DFT results

Formula; Space group; System; Theory; Remark; Calculated band gap [eV]; experiment
Au3Cu intermetallic; I4/mmm, no. 139; -; hybrid DFT (HSE06); -; 0.00; Au3Cu (ordered L1_2, Pm-3m): band gap = 0 eV (metallic, no gap)
SrCuBi intermetallic; P63/mmc, no. 194; (11-20) facet, 4.6 Å film; HSE12; -; 1.55; -
Sc5Pd4Zn intermetallic; P4/mmm, no. 123; (110) facet, 9.2 Å film; optPBE-vdW; -; 0.00; -
Ti2Ta2Zn intermetallic; Fmmm, no. 69; (100) facet, 3.5 Å film; DFT (r2SCAN); -; 0.00; -
Sr4SiGeO8; Cmmm, no. 65; -; DFT-PBEsol; -; 3.45; -
SrAl2Ge2O8(10-11) surface; P-3, no. 147; 11.9 Å film; hybrid DFT (HSE06); -; 3.72; -
Ca3Pd2Au7; C2/m; (100) surface, 4.5 Å film; DFT-PBEsol; -; 0.00; -
BaSrAl2 intermetallic; Cmcm, no. 63; -; mBEEF; -; 0.00; -
lanthanum platinum antimonide LaPt3Sb; I4mm, no. 107; (100) facet, 10.4 Å film; DFT-PBEsol; -; 0.00; -
MgCu2SiSe4(100) surface; I-42m, no. 121; 5.7 Å film; hybrid DFT (HSE06); doubtful: the cells may differ in a second way, such as a distortion that only some of them made, so their differences needn't come from the stated change; 3.45; -
tantalum diarsenide; C2/m, no. 12; -; HISS; -; 0.00; -
Ag5Cu2; I4/mmm; (101) surface, 11.3 Å film; DFT-PBEsol; -; 0.00; -
Ba2Se3; I41md; (110) surface, 6.4 Å film; HISS+SOC; -; 2.30; -
tantalum niobium nitride Ta3Nb5N6; Amm2, no. 38; -; hybrid DFT (HSE06); -; 0.00; -
LaRhNiSnAs; P4/nmm, no. 129; -; HSEsol; -; 0.00; -
Y3PtZn3Si2; -; (10-10) film, about 12 Å thick (on the ordered crystal's own axes); hybrid DFT (HSE06); -; 0.00; -
half-Heusler HfPtPb(110) surface; F-43m, no. 216; 9.1 Å film; DFT-PBEsol; -; 0.00; -
TiAgZnIn; P4mm; -; PBEsol+DMFT; -; 0.00; -
titanium antimonide Ti5Sb3; -; thin (101)-oriented layer, about 7 Å thick; hybrid DFT (HSE06); -; 0.00; -
α-tungsten diphosphide; -; -; hybrid DFT (HSE06); -; 0.00; WP2 (Cmc21): band gap = 0 eV (a metal, no gap)
HfTaSe2Te2; Cm, no. 8; nanosheet, 2 layers; DFT (LDA); -; 0.00; -
Ti3Rh intermetallic; Cmcm, no. 63; -; rev-vdW-DF2; -; 0.00; -
Janus SnSSe; P3m1, no. 156; -; rev-vdW-DF2; -; 0.69; SnSSe (alloy, P-3m1): band gap = 1.59 eV (nanostructure, diffuse reflectance)
indium gallium oxide InGaO2; R-3m, no. 166; (11-20) facet, 6.0 Å film; r2SCAN+D3(BJ)-ATM; doubtful: the gap is so narrow that the bands may be crossed or inverted; 0.12; -